Compound  Symmetry  Theory  Volume [Å³/atom]  experiment
Lu3ScSi4O14  P2, #3  DFT-HSE06  12.3  -
InAl4N5  Cmc21, #36  DFT-HSE06  11.2  -
chalcopyrite zinc germanium phosphide  I-42d, #122  DFT-r2SCAN  19.9  volume = 20.05 Å³/atom (diffraction)
Rb2MgI2Cl2  I4/mmm, #139  r2SCAN+rVV10  33.0  -